DFT results

* Ba1 Ca2 In6 O12 (P-6): DFT (r2SCAN) cell volume per atom 13 A^3/atom
* rock-salt AgBr (Fm-3m): DFT (r2SCAN) cell volume per atom 24 A^3/atom [observed: volume 24.07 Å³/atom (diffraction)]
* O5 Sb1 V1 (C2/c): DFT (r2SCAN) cell volume per atom 14 A^3/atom
* Al2 Ba1 S6 Si1 (P1): DFT (r2SCAN) cell volume per atom 23 A^3/atom
* PdSiS3 (C2/m): r²SCAN+rVV10 cell volume per atom 21 A^3/atom
* Al(OH)₂Cl·2H₂O (C2/c): r²SCAN+rVV10 cell volume per atom 10 A^3/atom [observed: volume 10.30 Å³/atom (296 K, diffraction)]
* Ca2 Cu1 F6 (Cmce): DFT (r2SCAN) cell volume per atom 13 A^3/atom
* Nb3 O24 Y11 (P1): DFT (r2SCAN) cell volume per atom 13 A^3/atom
* Br2 Cs2 I4 Sn1 (C2/m): r²SCAN+rVV10 cell volume per atom 41 A^3/atom
* PbC₄NH₅S₂ (P-1): r²SCAN+rVV10 cell volume per atom 12 A^3/atom [observed: volume 12.70 Å³/atom (diffraction)]
* As1 Cr1 Se4 (C2/m): r²SCAN+rVV10 cell volume per atom 22 A^3/atom
* Ag1 O6 Te1 V1 (P-31c): DFT (r2SCAN) cell volume per atom 13 A^3/atom
* Cr1 O6 Pd1 Sb1 (P4₂nm): r²SCAN+U cell volume per atom 11 A^3/atom
* Cs4 Cu3 F10 (C2): DFT (r2SCAN) cell volume per atom 18 A^3/atom [observed: Cs4 Cu3 F10 (P-1): volume 18.43 Å³/atom (diffraction)]
* Ag2SnTeS2 (Cmc21): r²SCAN+rVV10 cell volume per atom 27 A^3/atom
* ordered Mg₀.₂Cd₀.₈Se (R3m): r²SCAN+rVV10 cell volume per atom 28 A^3/atom
* O12 Re2 Sr4 Zn1 (R-3m): DFT (r2SCAN) cell volume per atom 13 A^3/atom
* Co1 F4 Zn1 (P2₁/c): r²SCAN+U cell volume per atom 12 A^3/atom
* Zn2Al3CrO8 (R-3m): r²SCAN+U cell volume per atom 10 A^3/atom
* Dy1 O4 Ta1 (C2/c): DFT (r2SCAN) cell volume per atom 12 A^3/atom [observed: Dy1 O4 Ta1 (P2/c): volume 12.36 Å³/atom (diffraction)]
* Bi1 S1 Te1 (C2/m): r²SCAN+rVV10 cell volume per atom 30 A^3/atom
* B4 H16 K1 Yb1 (C2/c): DFT (r2SCAN) cell volume per atom 11 A^3/atom
* H7 Mg3 Mn1 (P6₃/mmc): DFT (r2SCAN) cell volume per atom 9 A^3/atom
* melilite-type K₂CoV₂O₇: r²SCAN+U cell volume per atom 17 A^3/atom
* Sr7Ru4O19 (C2/m): DFT (r2SCAN) cell volume per atom 13 A^3/atom
* ordered CuIn₀.₅Al₀.₅SeS (C2): DFT (r2SCAN) cell volume per atom 21 A^3/atom
* Be1 Li1 N1 (P2₁/c): DFT (r2SCAN) cell volume per atom 8 A^3/atom [observed: volume 8.58 Å³/atom (diffraction)]
* Ag1 B1 Hg2 Se4 (I-4): r²SCAN+rVV10 cell volume per atom 24 A^3/atom
* ordered Cd₀.₅Zn₀.₅Te₀.₅Se₀.₅ (Cc): r²SCAN+rVV10 cell volume per atom 28 A^3/atom
* Cs2LiScI6 (P-3m1): r²SCAN+rVV10 cell volume per atom 40 A^3/atom
* F2 Na1 O2 V1 (P2₁): DFT (r2SCAN) cell volume per atom 13 A^3/atom [observed: volume 12.96 Å³/atom (diffraction)]
* O9 P3 Pd1 (P-1): DFT (r2SCAN) cell volume per atom 14 A^3/atom